HSE06 hybrid DFT run on monoclinic Na₉Sm₆NbO₁₆ in P2 (remark: 4f moments left out) finished: magnetic moment = 0.00 μB/atom
r2SCAN meta-GGA run on orthorhombic sodium iodate in Pnma finished: formation energy = -0.96 eV/atom [expt.: formation enthalpy -481.8 kJ/mol (298.15 K, National Bureau of Standards evaluation of thermochemical measurements)]
r²SCAN+U+rVV10 run on Cs2MnPdBr6 in Fm-3m finished: formation energy = -1.33 eV/atom
r2SCAN meta-GGA run on rhombohedral ZrTaC₂ in R-3m finished: bulk modulus = 284 GPa
r2SCAN meta-GGA run on B2 NbRu in Pm-3m finished: density = 10.17 g/cm³, cohesive energy = 6.58 eV/atom, states at Fermi level = 1.26 per eV per atom
r2SCAN meta-GGA run on Ca3Th2Ti2N6 in I4/mmm finished: magnetic moment = 0.00 μB/atom
DD-r²SCANH with spin-orbit coupling run on CsKCdO2 in Pnma finished: excess of the least direct gap over the band gap by DD-r2SCANH = 0.06 eV
r2SCAN meta-GGA run on Li3Cu3O4 in Cmmm finished: largest atomic moment = 0.48 μB, magnetisation = 0.00 T, lead of parallel spins over the best other order = -60 meV per magnetic atom
r2SCAN meta-GGA run on tetragonal YCuAs₂ in P4/nmm finished: bulk modulus = 95 GPa
PBEsol against the same structure run on tetragonal BaLaAlO₄ in I4mm, compare: structure finished: energy in PBEsol above the lower structure in its try's report = 39 meV per atom
r²SCAN+rVV10 run on cubic Rb₂Ba₂Te₃ in I2₁3 finished: volume = 41.3 Å³/atom
r²SCAN+rVV10 run on RbAu2As4 in I4/mmm finished: volume = 25.7 Å³/atom